Computed values

rev-vdW-DF2 run on AsS2 [C2/m] finished: volume = 22.9 Å³ per atom
DFT-r2SCAN run on Ag2 Ra1 Si1 Te4 [I222, orthorhombic] finished: density = 6.004 g/cm³, mean distance to the nearest neighbour = 2.721 Å, lattice constant a = 7.423 Å, lattice constant b = 8.093 Å, lattice constant c = 9.027 Å, mean distance from the Te site to its 2 nearest neighbours = 2.620 Å
DFT-r2SCAN run on Mn3 Nb2 Ta1 [I4/mmm, tetragonal], I4/mmm ordered phase, 56% dissimilar pairs finished: formation energy = -0.04 eV per atom
DFT-r2SCAN run on Mo1 Ta7 [P4/mmm, tetragonal], +2% isotropic strain within the (001) plane finished: density of states within about 0.2 eV of the Fermi level = 1.194 states/eV per atom, mean in-plane stress, positive in tension = 4.698 GPa
DFT-PBEsol run on Cl3 I1 O8 Rb4 [Imm2, orthorhombic], +2% [010] uniaxial strain finished: calculated band gap = 1.41 eV
DFT-r2SCAN run on Co1 Ta1 [Pnma, orthorhombic] finished: density of states within about 0.2 eV of the Fermi level = 0.565 states/eV per atom, shear modulus (Hill average) = 86.04 GPa, Young's modulus (Hill average) = 231.0 GPa, Poisson's ratio (Hill average) = 0.342, longitudinal speed of sound in a polycrystal = 5.036 km/s, transverse speed of sound in a polycrystal = 2.466 km/s
DFT-r2SCAN run on Fe1 N1 Ti2 [P6_3/mmc, hexagonal], at the lattice parameters of Hf2FeN finished: magnetic moment = 0.35 μB per atom
PET-OMat-S (machine-learned potential) run on Al2 Ge3 Zr5 [R-3m, rhombohedral] finished: volume = 21.4 Å³ per atom
vdW-DF-cx run on L12-ordered CoPt3, +1% isotropic strain within the (110) plane finished: density of states within about 0.2 eV of the Fermi level = 1.472 states/eV per atom, mean Fermi velocity = 3.123 10⁵ m/s, spin polarisation near the Fermi level = -41.84 %, largest spin moment on one atom = 1.908 μB, energy relative to the unstrained cell = 3.660 meV/atom, mean in-plane stress, positive in tension = 4.149 GPa; vs measured: unstrained CoPt3 (L1_2 ordered, Pm-3m): ordered moment 1.64 μB (for Co, bulk, chemically ordered, polarized neutron scattering)
DFT-HSE06 run on Ca1 Ir1 Pb2 [Cmcm, orthorhombic], +1% isotropic strain within the (001) plane finished: density of states within about 0.2 eV of the Fermi level = 0.400 states/eV per atom, energy relative to the unstrained cell = 1.074 meV/atom, mean in-plane stress, positive in tension = 0.757 GPa
DFT-r2SCAN run on Ag4 Cu1 Mo3 [P2/m, monoclinic] finished: density of states within about 0.2 eV of the Fermi level = 0.751 states/eV per atom
LDA (VWN) run on iron monoboride [Pnma, orthorhombic], FM finished: magnetic moment = 0.54 μB per atom; vs measured: FeB (Pnma): saturation moment per atom 0.56 μB (extrapolated to 0 K)
non-SCC DFTB+LJ (tight binding) run on C8H4N2 [P2_1/c, monoclinic], at p = 1.5 GPa finished: hole mass (harmonic mean over directions) = 4.863 m_e
rev-vdW-DF2 run on vanadium(IV) selenide [R3m, rhombohedral] finished: calculated band gap = 0.00 eV
HSE06+D3 run on C4H10F4SnS2 [P2_1/c, monoclinic] finished: mean distance from the Sn site to its 4 nearest neighbours = 1.962 Å
r2SCAN+rVV10 run on Cu1 Sb2 Te4 [P3m1, trigonal] finished: density = 6.444 g/cm³, mean distance to the nearest neighbour = 2.799 Å, lattice constant a = 4.033 Å, lattice constant c = 14.95 Å, mean distance from the Cu site to its 4 nearest neighbours = 2.537 Å
DFT-r2SCAN run on YInF6 [R-3] finished: volume = 17.3 Å³ per atom
rVV10 run on C6H2I2N2O [P212121] finished: formation energy = 0.09 eV per atom
DFT-r2SCAN run on Ge6 Mo1 Ti2 [C222, orthorhombic], -1% isotropic strain within the (001) plane finished: longest distance from Mo to its first shell of neighbours = 2.805 Å, strain normal to the (001) plane = 0.321 %
DFT (LDA) run on K1 P1 Sr1 [P4/nmm, tetragonal] (remark: without LO-TO splitting) finished: highest zone-center phonon = 223 cm⁻¹
DFT-r2SCAN run on Cs2UO2Cl4 [C2/m], +4.5% biaxial strain in the (010) plane (remark: without LO-TO splitting) finished: highest zone-center phonon = 905 cm⁻¹; vs measured: unstrained Cs2UO2Cl4 (C2/m): highest zone-centre phonon 922 cm⁻¹ (infrared spectroscopy)
HLE16 run on SrPbSnO4 [Cmcm] finished: electron effective mass = 0.66 electron masses
DFT-r2SCAN run on Al3 Ga1 N4 [Pm-3m, cubic] finished: onset of strong absorption (10 per μm) = 6.068 eV, reflectance at 589 nm = 15.71 %, refractive index at 589 nm = 2.313, extinction coefficient at 589 nm = 0.000, refractive index at 193 nm = 3.089, extinction coefficient at 193 nm = 0.278
PET-OMAD-S (machine-learned potential) run on Ag1 In2 Zn1 [R-3m, rhombohedral] finished: shear modulus (Hill average) = 17.79 GPa, Young's modulus (Hill average) = 48.69 GPa, elastic constant C11 = 70.86 GPa, elastic constant C12 = 49.62 GPa, elastic constant C13 = 52.97 GPa, elastic constant C33 = 120.0 GPa